Calculated properties

Calculations on ordered In0.75Ga0.25Se (P3m1) ((0001) in-plane biaxial strain of -1%) with PET-OMat-S+D3(BJ) (machine-learned potential) (remark: without LO-TO splitting) yield a top zone-centre optical mode of 258 cm-1.
Calculations on B2 MnRh ((001) in-plane biaxial strain of -2%) with MACE-MPA-0 (machine-learned potential) yield a strain energy of 7.332 meV/atom and an average of the two in-plane principal stresses (tension taken as positive) of -3.962 GPa.
With GGA-PBEsol, we obtain for the hafnium zirconium tantalum oxide HfZr2TaO8 (P-4m2) (-3% biaxial strain in (100), no Poisson relaxation) an average nearest-neighbor distance of 2.082 angstrom, a shortest Zr–neighbor distance in the first coordination shell of 2.080 angstrom and a longest center-to-vertex distance in the Zr coordination polyhedron of 2.254 angstrom.
Calculations on PbSi7C8 (P3m1) with SevenNet-l3i5 (machine-learned potential) yield a bulk elastic modulus of 198 GPa.
Calculations on a freestanding sheet of GaSbBr6 with GGA-PBE yield an ionization energy of 6.7 eV.
Calculations on TaWSe3Te (P3m1) with LDA (remark: doubtful: it includes the strain energy of another functional's geometry) yield an E_form of -0.5 eV per atom.
With AM05, we obtain for body-centered cubic elemental magnesium (remark: doubtful) an average Fermi velocity of 11.32 10⁵ m/s.
With LDA, we obtain for the potassium silver gallium fluoride K2AgGaF6 (Fm-3m) (remark: doubtful: it includes the strain energy of another functional's geometry) an E_form of -2.8 eV per atom.
With rev-vdW-DF2, we obtain for Si3H (P-3m1) ((0001) in-plane biaxial strain of +2%) a lowest zone-center optical phonon frequency (negative if imaginary) of 76.75 cm-1.
With GGA-PBE, we obtain for ordered In0.75Ga0.25Te (I422) ((001) in-plane biaxial strain of +4.5%) (remark: doubtful: the gap is so narrow that the bands may be inverted) a conduction-band effective mass of 0.31 m_0.
Measurements on BaTiO3 (Amm2) find a volume of 12.87 Å³/atom (diffraction). Calculations on orthorhombic perovskite barium titanium oxide with SevenNet-0+D3(BJ) (machine-learned potential) yield a volume of 13 Å³ per atom.
With LDA, we obtain for rhenium tetraboride (Immm) ((010) in-plane biaxial strain of +0.75%) an electronic density of states near the Fermi level (within about 0.2 eV) of 0.212 states/eV per atom.
Calculations on Ga2AlBAs4 (P3m1) with PET-OMAD-S (machine-learned potential) yield a lowest zone-center optical phonon frequency (negative if imaginary) of 47.65 cm-1.
With GW (G₀W₀@PBE), we obtain for cesium hexafluorobromate(V) (R-3) a computed E_g^dir of 6.984 eV.
Calculations on HfTiO4 (P-421m) with GGA-PBE yield a volume of 12 Å³ per atom.
In experiments on unstrained LiF (Fm-3m), the volume is 8.17 Å³/atom (diffraction). With LDA, we obtain for lithium fluoride (uniaxial [001] strain of +1.6%) a volume of 8 Å³ per atom.
Calculations on VAsI (P-6m2) with PET-OMat-S (machine-learned potential) (remark: doubtful: it includes the strain energy of another functional's geometry) yield an E_form of -0.1 eV per atom.
With PET-OMAD-S (machine-learned potential), we obtain for CaVAsO6 (Cm) ((001) in-plane biaxial strain of +0.5%) a volume of 15 Å³ per atom.
Calculations on ordered Cd0.125Hg0.25Zn0.625Te (Pm) with PET-OMat-S (machine-learned potential) (remark: without LO-TO splitting) yield a top zone-centre optical mode of 174 cm-1.
Calculations on hcp Ag (P63/mmc) with GGA-PBEsol (remark: without LO-TO splitting) yield a top zone-centre optical mode of 177 cm-1.
With GFN1-xTB (tight binding), we obtain for indium monoarsenide ((111) in-plane biaxial strain of +2.4%) a strain energy of 7.618 meV/atom and an average of the two in-plane principal stresses (tension taken as positive) of 1.825 GPa.
Experimentally, Co2MnGa (Fm-3m) has a saturation moment per atom of 1.01 μB (cubic Heusler). Calculations on Heusler Co2MnGa (Fm-3m) with GGA-PBEsol yield a net spin moment of 1.0 μB/atom.
With AM05, we obtain for MnCoNi2 intermetallic (Pmmm) (uniaxial [001] strain of +1%) a net spin moment of 0.0 μB/atom.
With GGA-PBEsol, we obtain for lanthanum pyrosilicate (Fd-3m) (remark: doubtful) a hole effective mass (harmonic mean over directions) of 0.797 m_0.